At the r2SCAN level, Ti4AuCu (P4/mmm) shows a D(E) averaged from about 0.2 eV below to about 0.2 eV above E$_F$ of 0.503 states/eV per atom, an isotropically averaged Drude plasma energy of 3.147 eV, a basal-plane Drude plasma energy ħω_p of 3.437 eV, a ħω_p,c of 2.467 eV, a ρ × λ (directional average) of 19.80 10⁻¹⁶ Ω m² and a basal-plane resistivity scaling figure of merit (ρ$_{0λ}$) of 16.55 10⁻¹⁶ Ω m². According to HSE12s, A15 Ti$_3$Ir has a cell volume per atom of 15.4 A^3/atom. In experiments on it, the volume is 15.64 Å³/atom (diffraction). At the PBEsol level, Ga4 In2 La2 Pd1 Pt1 (C222, orthorhombic) shows a calculated energy gap of 0.00 eV. According to r²SCAN+rVV10, titanium tin telluride (TiSnTe$_4$) (P3m1, trigonal) (+1.5% equibiaxial strain in (0001), other strain components zero) has a D(E) averaged from about 0.2 eV below to about 0.2 eV above E$_F$ of 0.431 states/eV per atom, a strain energy of 3.877 meV/atom and a mean in-plane stress (negative in compression) of 1.383 GPa. At the rev-vdW-DF2 level, Pb2Sn2SeTe3 (R3m) (-0.5% biaxial strain in the (0001) plane) shows a calculated lowest direct bandgap of 0.252 eV. At the PBEsol level, intermetallic Au$_4$Mg$_3$In$_5$ (P$\bar{4}$3m, cubic) shows a D(E) averaged from about 0.4 eV below to about 0.4 eV above E$_F$ of 0.365 states/eV per atom, a G$_{Hill}$ of 25.76 GPa, an E$_{Hill}$ of 69.29 GPa, a single-crystal elastic constant C11 of 105.0 GPa, a single-crystal elastic constant C12 of 58.99 GPa and a single-crystal elastic constant C44 of 27.79 GPa. At the PBEsol level, S1 Te3 Zn4 (P3m1, trigonal) shows a min. optical phonon freq. at Γ (imag. as negative) of 33.82 cm-1. According to r²SCAN+D3(BJ), zirconium tungsten sulfide (ZrW$_2$S$_6$) (C2/m, monoclinic) has a cell volume per atom of 19.7 A^3/atom. According to r2SCAN, intermetallic BaCaLa$_2$Ir (P4/mmm, tetragonal) has a D(E) averaged from about 0.2 eV below to about 0.2 eV above E$_F$ of 0.751 states/eV per atom, an isotropically averaged Drude plasma energy of 2.616 eV, a basal-plane Drude plasma energy ħω_p of 2.572 eV, a ħω_p,c of 2.701 eV, a ρ × λ (directional average) of 27.32 10⁻¹⁶ Ω m² and a basal-plane resistivity scaling figure of merit (ρ$_{0λ}$) of 29.57 10⁻¹⁶ Ω m². At the r²SCAN+D4 level, In2Sb2SeSTe4 (Cm) (remark: doubtful) shows a directionally averaged hole effective mass (harmonic mean) of 0.582 m_0. According to HSE06, As1 I1 Sr2 (R$\bar{3}$m, rhombohedral) (uniaxial [1$\bar{1}$00] strain of +3%, laterally clamped) has a calculated energy gap of 2.24 eV. According to PBEsol, niobium aluminum tin carbide (Nb$_4$AlSnC$_2$) (P$\bar{6}$m2, hexagonal) has a min. optical phonon freq. at Γ (imag. as negative) of 78.31 cm-1, a phonon-limited in-plane resistivity ρ$_{ab}$ at 300 K of 16.04 micro-ohm cm, an e-ph resistivity at 300 K (I ∥ c) of 98.50 micro-ohm cm, a λ$_{ep}$ of 0.501 and a conduction-electron mean free path at 300 K of 6.342 nm. According to r²SCAN+D3(BJ), S3 Sb2 Sc2 Se1 Te2 (Cm, monoclinic) has a volumetric mass density of 4.814 g/cm^3, an avg. NN distance r$_{NN}$ of 2.652 Å, a lattice parameter a of 19.21 Å, a lattice parameter b of 3.892 Å, a lattice constant c of 7.081 Å and a cell angle beta (conventional cell) of 95.51 °. According to r²SCAN+rVV10, TaPt2 (Cmcm) has a calculated energy gap of 0.00 eV. At the HSE06 level, cadmium indium telluride (CdIn$_2$Te$_4$) (I4/m, tetragonal) shows a calculated lowest direct bandgap of 1.322 eV. In experiments on CdIn2Te4 (I-4), the smallest direct gap is 1.25 eV. At the HSE06 level, barium molybdenum oxide (BaMo$_2$O$_4$) (Imma, orthorhombic) shows a calculated energy gap of 2.65 eV. According to PET-OMat-S (machine-learned potential), zirconium palladium arsenide (Zr$_2$PdAs$_3$) (P$\bar{4}$m2, tetragonal) has a cell volume per atom of 19.2 A^3/atom. At the PBEsol level, O2 Si1 (P2$_1$/c, monoclinic) (-0.8% isotropic strain within the (001) plane) shows a strain energy of -0.232 meV/atom and a mean in-plane stress (negative in compression) of -0.085 GPa. At the PET-OMAD-S (machine-learned potential) level, Al3 As2 P1 (Imm2, orthorhombic) shows a G$_{Hill}$ of 37.41 GPa, an E$_{Hill}$ of 95.68 GPa, a ν (Hill average) of 0.279, an empirical-model Hv of 5.649 GPa, a polycrystalline P-wave velocity of 6.090 km/s and a transverse sound velocity v$_t$ of the polycrystalline aggregate of 3.373 km/s. At the r2SCAN level, titanium nickel phosphide (TiNiP) (P$\bar{6}$m2, hexagonal) shows a basal-plane resistivity scaling figure of merit (ρ$_{0λ}$) of 12.10 10⁻¹⁶ Ω m² and a ρλ along the c-axis of 8.805 10⁻¹⁶ Ω m². According to CHGNet 0.3.0 (machine-learned potential), intermetallic HfTaPt$_{10}$ (C2/m, monoclinic) (-2% isotropic strain within the (001) plane) (remark: without LO-TO splitting) has a top zone-centre optical mode of 153 cm-1. According to r2SCAN, CaCuP (P63/mmc) has a cell volume per atom of 18.4 A^3/atom. At the PBEsol level, molybdenum tin oxide (MoSnO$_4$) (P2$_1$3, cubic) shows an ε(0) of 19.8. According to SevenNet-0 (machine-learned potential), A15 V$_3$Ge (+2.4% [110] uniaxial strain) has a cell volume per atom of 13.6 A^3/atom. Measurements on unstrained V3Ge (Pm-3n) find a volume of 13.65 Å³/atom (diffraction).